Calculated properties

1. orthorhombic VO(OH) (space group Cmc2_1, no. 36): r2SCAN+D4 E_form -2.08 eV/atom
2. rhombohedral GaSiSe3 (space group R-3, no. 148): HSE06+D3 computed minimum direct band gap 2.13 eV, ρ 5.14 g/cm^3, decomposition energy (negative if stable) 36 meV per atom
3. orthorhombic Li2BaAgCuSe3 (space group Cmcm, no. 63): r2SCAN ρ 5.09 g/cm^3, cohesive energy per atom 3.59 eV/atom
4. hexagonal YbCdGe (space group P-62m, no. 189): PBEsol, at 300 K with vibrations atomic volume at 300 K with phonon contributions (PBEsol) 21.84 Å³ per atom
5. cubic MgPd2Al (space group Fm-3m, no. 225): r2SCAN total solar absorptance of a smooth, flat surface 23 %, plasmonic quality factor −ε_1/ε_2 at 633 nm 2.55, 633 nm reflectivity 80 %, visible light transmission (VLT) at 10 nm film thickness 60 %
6. monoclinic BaW2TeO9 (space group P2_1, no. 4): r2SCAN optical permittivity ε_opt 4.16, minimum optical phonon frequency at q = 0 44 cm-1, highest optical phonon frequency for q → 0 including the nonanalytic term 954 cm-1, mean polar phonon frequency 92 cm-1
7. cubic Mg2RhPd (space group Fm-3m, no. 225): r2SCAN E_form -0.63 eV/atom
8. K2TlPO4 (space group Imm2): HSE06 atomic volume 17.8 Å³ per atom
9. hexagonal Tc3B4C (space group P-6m2, no. 187): r2SCAN ρ 7.91 g/cm^3, cohesive energy per atom 6.75 eV/atom, electronic DOS g(E_F) 0.228 per eV per atom
10. antifluorite Rb2O (space group Fm-3m): r2SCAN computed E_P at the smallest direct gap 3.09 eV
11. Mo3Re (space group Pmm2): r2SCAN atomic volume 15.6 Å³ per atom
12. AlTi4N5 (space group I4/mmm): r2SCAN magnetization M 0.00 μB/atom
13. orthorhombic Ca3GeN (space group Pnma, no. 62): r2SCAN+rVV10 ratio of the largest to the intermediate principal plasma frequency 9.7
14. tetragonal Tl2Pb5F12 (space group I4/mmm, no. 139): r2SCAN+rVV10 (remark: without LO-TO splitting) highest Γ-point phonon frequency 335 cm-1
15. Na2AlO2 (space group R-3m): r2SCAN+rVV10 E_form -2.14 eV/atom
16. trigonal CsLaHg2Cd2 (space group P-3m1, no. 164): r2SCAN atomic volume 34.0 Å³ per atom
17. RhReAs2Te2 (space group P21212): r2SCAN+rVV10 atomic volume 20.3 Å³ per atom
18. orthorhombic CuGaGe2P4 (space group Pmm2, no. 25): HSE06 ρ 4.28 g/cm^3
19. ThBiAs (space group P4/nmm): r2SCAN+rVV10 computed band gap E_g 0.00 eV
20. orthorhombic HoMnO3: r2SCAN atomic volume 11.1 Å³ per atom; vs experimental value: HoMnO3 (P63cm): volume 12.43 Å³/atom (diffraction)
21. epsilon-VO(PO4) (space group Cc, no. 9): r2SCAN+rVV10 E_form -2.47 eV/atom; vs experimental value: VO(PO4) (phase not stated): formation enthalpy -1658.5 kJ/mol (298 K)
22. tetragonal ZnGeAs2 (space group P-4m2, no. 115): HSE06 E_form -0.20 eV/atom; vs experimental value: ZnGeAs2 (I-42d): formation enthalpy -73.2 kJ/mol
23. Cu2ZrCl6 (space group Cm): r2SCAN+rVV10 computed E_P at the smallest direct gap 0.05 eV
24. Mg2Ir5CuB2 (space group P4/mbm): r2SCAN width of the hyperbolic energy window 0.00 eV, C*_ab 4, color coordinate L* 74, redness (a*) 3, b* 1, minimum plasma energy over polarizations 2.87 eV
25. rhombohedral Ca4ZrTi3O12 (space group R3, no. 146): r2SCAN E_form -3.46 eV/atom
26. TaNiSi (space group Pnma): r2SCAN, at 300 K with vibrations mean atomic volume at T = 300 K (r²SCAN, lattice vibrations included) 13.35 Å³ per atom
27. hexagonal Ta4Cu3 (space group P6/mmm, no. 191): r2SCAN magnetization M 0.00 μB/atom
28. rhombohedral Hf2V3Os (space group R-3m, no. 166): time-dependent LDA position of the main maximum of −Im(1/ε) in TD-DFT 21.1 eV
29. trigonal TiTeSe (space group P-3m1, no. 164): r2SCAN, from the optical spectrum intraband plasma energy ħω_p 2.27 eV
30. monoclinic NaMgBO3 (space group C2/c, no. 15): r2SCAN+rVV10 atomic volume 9.8 Å³ per atom; vs experimental value: volume 10.02 Å³/atom (295 K, diffraction)
31. rhombohedral Pb2SnI2Cl4 (space group R-3m, no. 166): r2SCAN+rVV10 minimum optical phonon frequency at q = 0 -23 cm-1, highest optical phonon frequency for q → 0 including the nonanalytic term 189 cm-1
32. hexagonal NaHg2 (space group P6/mmm, no. 191): r2SCAN ρ 9.68 g/cm^3, decomposition energy (negative if stable) -17 meV per atom, cohesive energy per atom 0.94 eV/atom, electronic DOS g(E_F) 0.33 per eV per atom; vs experimental value: density 9.96 g/cm³ (modified AlB2 type, X-ray density from lattice parameters)